Calculated properties

| Formula | Symmetry | Case | Method | Remark | Result | measured |
|---|---|---|---|---|---|---|
| ThSe3 | P21/m | - | rVV10 | - | arithmetic mean of the Voigt and Reuss shear moduli 15.42 GPa; Hill-averaged Young's modulus 39.96 GPa; ν_VRH 0.296 | - |
| cubic zirconium(III) nitride | - | - | WC | - | B_0 269 GPa | bulk modulus 248 GPa |
| antimony tritelluride (Sb₂Te₃) | Pnma | 2D sheet, 1 layer | PBE+D3(BJ) | - | energy of cleavage 0.45 J m⁻² | - |
| La₃Al₁₁ | C2/m | - | DFT (PBE) | - | average DOS within approximately ±0.4 eV of the Fermi level 0.365 states/eV per atom | - |
| Al₃Co | - | (111) slab, about 11 Å thick | DFT (LDA) | - | average DOS within approximately ±0.2 eV of the Fermi level 0.464 states/eV per atom | - |
| PbSnTe₂(112̄0) surface | R3̄m | 6.8 Å film | hybrid DFT (HSE06) | doubtful: the step to a band edge, which was taken from another method's bands, may not hold here | theoretical energy band gap 0.00 eV | - |
| pyrite-type platinum dibismuthide(001) surface | Pa3̄ | 13.4 Å film | DFT (PBEsol) | - | average DOS within approximately ±0.2 eV of the Fermi level 0.401 states/eV per atom | - |
| MnZn | Pm-3m | - | WC | - | magnetic moment 1.38 μB per atom | - |
| corundum vanadium trioxide(0001) surface | R3̄c | 4.7 Å film | DFT (PBEsol) | - | average DOS within approximately ±0.2 eV of the Fermi level 0.733 states/eV per atom; degree of spin polarisation around E_F 63.07 % | - |
| TaPtAl2 | Pmc21 | (010) surface, 5.7 Å film | DFT (r2SCAN) | - | average DOS within approximately ±0.2 eV of the Fermi level 0.995 states/eV per atom | - |
| Mg₂Cd₂Zn₈O₁₁Cl | P1 | - | DFT (PBEsol) | - | cell parameter a 6.382 Å; lattice constant b 6.383 Å; lattice constant c 8.848 Å | - |
| Li₄H₃O₃Br | P2₁/m | - | r2SCAN+D3(BJ) | doubtful: it includes the strain energy of another functional's geometry | formation energy from the elements -1.70 eV per atom | - |
| potassium trifluoromagnesate fluoroperovskite | - | Bi-for-Mg substitution (BiMg), 1 in 7 | DFT (PBEsol) | - | net magnetic moment of the simulation cell (spin only) 0.998 μB; highest spin magnetic moment among all atomic sites 0.488 μB | - |
| Sr₂CaO₃ | P3̄m1 | H-for-O substitution (HO) (next to 3 Ca and 3 Sr), under -2.4% of biaxial strain in the (0001) plane ({111} on the underlying cubic axes), 1 in 12 | PBE+D3 | doubtful | net magnetic moment of the simulation cell (spin only) 0.000 μB; highest spin magnetic moment among all atomic sites 0.000 μB | - |
| hafnium(IV) silicate (HfSiO₄) | Cmmm | (010) surface plane, 6.5 Å film | r2SCAN+D3(BJ)-ATM | - | electron affinity 4.94 eV | - |
| BiSbTe₃ | P2₁/m | 2D sheet, 1 layer | DFT (LDA) | - | ionization potential (IP) 5.34 eV | - |
| Ga2AlSb3 | P3m1 | - | DFT (LDA) | - | theoretical largest energy gap near the Fermi level 0.354 eV; theoretical gap between the highest occupied and lowest unoccupied levels 0.354 eV | - |
| Ba2HfTaO6 | P4/mmm | Cl substituting for O (next to 1 Hf and 1 Ta), 1 in 18 | SevenNet-0 (machine-learned potential) | - | substitution energy 4.52 eV | - |
| SrHfP2 | R-3m | Y substituting for Sr, 1 in 7 | DFT (PBEsol) | - | average DOS within approximately ±0.4 eV of the Fermi level 0.173 states/eV per atom | - |
| HfSeS | P3m1 | - | PET-OMAD-S+D3(BJ) (machine-learned potential) | - | average volume per atom 21.6 Å³/atom | - |
| willemite-II trisilicon tetranitride | - | C-for-N substitution (CN), 1 in 16 | HSE06@PBE | - | theoretical largest energy gap near the Fermi level 2.400 eV; theoretical gap between the highest occupied and lowest unoccupied levels 2.255 eV; net magnetic moment of the simulation cell (spin only) 1 μB; highest spin magnetic moment among all atomic sites 0.221 μB | undoped Si3N4 (c (cubic), Fd-3m): band gap 4.8 eV |
| Na₃CuO₂ | C2/c | Cd-for-Na substitution (CdNa) (4-fold site), 1 in 12 | DFT (PBEsol) | - | cell parameter a 7.950 Å; lattice constant b 10.60 Å; lattice constant c 5.279 Å; average distance from the dopant site to its 4 nearest neighbors 2.358 Å; change in cell volume per atom 2.146 % | - |
| CrTiN2 | P4/mmm | (110) surface, 4.2 Å film | DFT (PBEsol) | - | electron work function 3.36 eV | - |
| alpha-diplatinum silicide(100) surface | - | 9.8 Å film | DFT (PBEsol) | - | surface energy σ 1.84 J m⁻² | - |
| Cu | - | (001) film, about 11 Å thick, with Ni for the outermost Cu | DFT (PBEsol) | doubtful | average DOS within approximately ±0.2 eV of the Fermi level 1.147 states/eV per atom | - |
| ytterbium(II) telluride (YbTe) | Fm3̄m | (001) surface plane, 12.5 Å film | DFT (r2SCAN) | - | electron work function 2.91 eV | - |
| Li₃PS₂Se₂(100) surface | P4̄2₁m | 12.3 Å film | DFT (r2SCAN) | - | electron affinity 3.96 eV | - |
| graphite (C) | P63/mmc | Li substituting for C (site 1 of 2), 2.08% Li | DFT (LDA) | doubtful: the cell's symmetry or starting geometry may have kept it from a lower structure | net magnetic moment of the simulation cell (spin only) 2.992 μB; highest spin magnetic moment among all atomic sites 0.249 μB | - |
| MgPb | - | (100) slab, about 11 Å thick (on the ordered crystal's own axes) | DFT (LDA) | - | electron work function 3.98 eV | - |
| tantalum digermanide (TaGe₂) | Fddd | - | DFT (PBEsol) | - | average volume per atom 15.9 Å³/atom | TaGe2 (P6222): volume 15.79 Å³/atom (diffraction) |
| beta-trigermanium tetranitride | P6₃/m | neutral N self-interstitial (Nᵢ), 28-atom cell | BLYP+D3 | - | net magnetic moment of the simulation cell (spin only) 1 μB; highest spin magnetic moment among all atomic sites 0.695 μB | - |
| rutile hafnium dioxide(001) surface | P4₂/mnm | 4.8 Å film | DFT (PBEsol) | - | avg. NN distance r_NN 1.990 Å; geometric slab thickness excluding atomic radii 3.082 Å; shortest interatomic contact 1.970 Å | - |